Simulation summary

lead titanate (R3m) by DFT (r2SCAN) => volume per atom 12.4 Å³ per atom [measured: PbTiO3 (P4mm): volume 12.63 Å³/atom (diffraction)]
SnSi<sub>9</sub> (I-4m2), +1% [001] uniaxial strain by DFT (PBEsol) => mean ε<sub>trans</sub> -0.284 %